## RuIrPtNi in Pmmm
SevenNet-0 (machine-learned potential) results
remark: without LO-TO splitting
ω_max(Γ): 193 cm^-1

## Hf2WMo2C5 in R-3m
PET-OMat-S (machine-learned potential) results
remark: without LO-TO splitting
ω_max(Γ): 669 cm^-1

## wurtzite InN in P63mc
PET-OMAD-S (machine-learned potential) results
remark: without LO-TO splitting
ω_max(Γ): 554 cm^-1
experimental value: InN (F-43m): highest zone-centre phonon 457 cm⁻¹ (film, Raman scattering)

## FeNi₂ in I4/mmm, lattice fixed to that of PtNi₂
DFT (PBEsol) results
remark: without LO-TO splitting
ω_max(Γ): 237 cm^-1

## KNbO₂S in P4mm, (001)-plane biaxial strain: +4.5%
DFT (PBE) results
remark: without LO-TO splitting
ω_max(Γ): 456 cm^-1

## Ge-I
LAK results
remark: without LO-TO splitting
ω_max(Γ): 296 cm^-1
experimental value: highest zone-centre phonon 300.6 cm⁻¹ (diamond, Raman)

## KCdSb in P4/nmm
SevenNet-0+D3(BJ) (machine-learned potential) results
remark: without LO-TO splitting
ω_max(Γ): 131 cm^-1

## zinc-blende ZnSe, (001)-plane biaxial strain: +1.5%
DFT (PBEsol) results
remark: without LO-TO splitting
ω_max(Γ): 207 cm^-1
experimental value: unstrained ZnSe (zinc blende, F-43m): highest zone-centre phonon 205 cm⁻¹ (powder, 300 K, Raman scattering)

## PbHgSeTe in Pmm2
PET-OMat-S (machine-learned potential) results
remark: without LO-TO splitting
ω_max(Γ): 124 cm^-1

## C, 2D form, in-plane uniaxial ε = +1%, ⊥ shortest lattice translation
PET-MAD-S 1.6 (machine-learned potential) results
remark: without LO-TO splitting
ω_max(Γ): 1371 cm^-1

## In₄NP₂Sb in P-4m2
PET-OMat-S (machine-learned potential) results
remark: without LO-TO splitting
ω_max(Γ): 364 cm^-1

## TaSiC₂ in P3m1
PET-MAD-S 1.6 (machine-learned potential) results
remark: without LO-TO splitting
ω_max(Γ): 836 cm^-1

## LaScO₃ in P3m1, lattice fixed to that of LaYO₃
DFT (PBE) results
remark: without LO-TO splitting
ω_max(Γ): 582 cm^-1

## Ga₂AlBAs₄ in Cm
MACE-MPA-0 (machine-learned potential) results
remark: without LO-TO splitting
ω_max(Γ): 422 cm^-1

## Ge7Si in Amm2, +6.75% shear strain between [001] and [100]
GFN1-xTB (tight binding) results
remark: without LO-TO splitting
ω_max(Γ): 326 cm^-1

## hafnon (HfSiO₄), +3.6% [100] uniaxial strain
PET-MAD-S 1.6 (machine-learned potential) results
remark: without LO-TO splitting
ω_max(Γ): 987 cm^-1
experimental value: unstrained HfSiO4 (I41/amd): highest zone-centre phonon 1022 cm⁻¹ (powder, Raman spectroscopy)

## VF2 in P42/mnm
PBE+U results
remark: without LO-TO splitting
ω_max(Γ): 459 cm^-1

## delta-TiN
DFT (PBEsol) results
remark: without LO-TO splitting
ω_max(Γ): 536 cm^-1

## Pt₂Si₃ in P6₃/mmc, (0001)-plane biaxial strain: -0.75%
DFT (PBE) results
remark: without LO-TO splitting
ω_max(Γ): 340 cm^-1

## Fe₂NiCu₂ in Immm
EAM (force field) results
remark: without LO-TO splitting
ω_max(Γ): 273 cm^-1

## Ti₂N₂ClBr in Pmm2, (001)-plane biaxial strain: +0.75%
MACE-MPA-0+D3(BJ) (machine-learned potential) results
remark: without LO-TO splitting
ω_max(Γ): 569 cm^-1

## NiZnSe₂ in R-3m, (0001)-plane biaxial strain: -2.4%
PET-OMat-S (machine-learned potential) results
remark: without LO-TO splitting
ω_max(Γ): 211 cm^-1

## WMo₃Se₈ in P-6m2, +3% shear deformation between [0001] and [11-20]
PBE+D3(BJ) results
remark: without LO-TO splitting
ω_max(Γ): 350 cm^-1

## Sn₂GeSi in R3m
PET-OMAD-S (machine-learned potential) results
remark: without LO-TO splitting
ω_max(Γ): 354 cm^-1

## MgZn₂S₂Se in P3m1
PET-MAD-S 1.6 (machine-learned potential) results
remark: without LO-TO splitting
ω_max(Γ): 360 cm^-1

## GaBP₂ in P3m1, (0001)-plane biaxial strain: -1.6%
DFT (PBEsol) results
remark: without LO-TO splitting
ω_max(Γ): 712 cm^-1

## Hf2ZrNbO8 in C222
MACE-MPA-0 (machine-learned potential) results
remark: without LO-TO splitting
ω_max(Γ): 637 cm^-1

## Pt₃NiAl₄ in R3, under biaxial strain of +1% in the (0001) plane, other dimensions fixed
DFT (PBEsol) results
remark: without LO-TO splitting
ω_max(Γ): 357 cm^-1

## GaAlNP in Pmm2
DFT (PBE) results
remark: without LO-TO splitting
ω_max(Γ): 549 cm^-1

## TiGeO₄ in F-43m
DFT (PBE) results
remark: without LO-TO splitting
ω_max(Γ): 990 cm^-1

## ZrRh3 in Pm-3m, on the lattice of VRh3
DFT (PBEsol) results
remark: without LO-TO splitting
ω_max(Γ): 286 cm^-1

## LaSO in Cmce, +0.75% uniaxial strain along [100]
DFT (PBEsol) results
remark: without LO-TO splitting
ω_max(Γ): 502 cm^-1
experimental value: unstrained LaSO (Cmce): highest zone-centre phonon 498 cm⁻¹ (powder, Raman)